DFT results

GaBiTe2 (space group C2/m) by MACE-MPA-0 (machine-learned potential) => V/N 32.2 Å3/atom
half-Heusler HfPdSn, biaxially strained by +1.2% in the (111) plane by PET-OMat-S (machine-learned potential) => V/N 21.8 Å3/atom; vs experiment: unstrained HfPdSn (F-43m): volume = 20.83 Å³/atom (diffraction)